Calculated properties

With PBEsol, we obtain for PtNi (space group R-3m) a net moment of 0.49 μB per atom. Experimentally, Ni0.5Pt0.5 (alloy, Fm-3m) has a saturation moment per atom of 0.22 μB (average moment per atom). With HSE06, we obtain for Mn₃Sn (space group P6₃/mmc, no. 194) (at 4 GPa) a net moment of 2.60 μB per atom. With WC, we obtain for MnCo₇ (space group Fm3̄m, no. 225) (+2% biaxial strain in the (001) plane) a net moment of 1.56 μB per atom. Calculations on TiTaFePt (space group F4̄3m, no. 216) with r2SCAN yield a net moment of 0.33 μB per atom. With PBEsol+SOC, we obtain for FeCo₃ (space group P6̄m2, no. 187) a net moment of 1.73 μB per atom. Calculations on Rh₂Co₃ (space group Fmmm, no. 69) (at 10 GPa) with WC yield a net moment of 1.20 μB per atom. Calculations on CaMnSb₂ (space group P4/nmm, no. 129) (+3% biaxial strain in the (001) plane, other dimensions held) with AM05 yield a net moment of 0.00 μB per atom. With SOGGA11, we obtain for CoC₄N₂H₄I₂ (space group Cmmm, no. 65) a net moment of 0.08 μB per atom. Calculations on NaIn₂TiCl₆ (space group R3̄, no. 148) with r2SCAN yield a net moment of 0.10 μB per atom. Calculations on MnTcF₆ (space group Fm3̄m, no. 225) (spins ferromagnetic) with HSE06 yield a net moment of 0.25 μB per atom. With r2SCAN+D3(BJ), we obtain for CuAs2O6 (space group P-1) (-1.6% uniaxial strain along [010]) a net moment of 0.11 μB per atom. With HSE06, we obtain for NiAg (space group Pmma, no. 51) a net moment of 0.46 μB per atom. With GAM, we obtain for Ba₂LaCoO₆ (space group Fm3̄m, no. 225) (+2% biaxial strain in the (001) plane, other dimensions held) (remark: doubtful: this method may have relaxed the cell to another structure than the given one) a net moment of 0.20 μB per atom. Calculations on K₃MoSe₄ (space group I4̄3m, no. 217) (on the lattice of K3MoS4) with v2-sregTM yield a net moment of 0.12 μB per atom. With EV93, we obtain for TiIrO₃ (space group R3c, no. 161) a net moment of 0.20 μB per atom. Calculations on ZrNbMn₄ (space group F4̄3m, no. 216) (spins tetrahedral) with rev-vdW-DF2 yield a net moment of 0.00 μB per atom.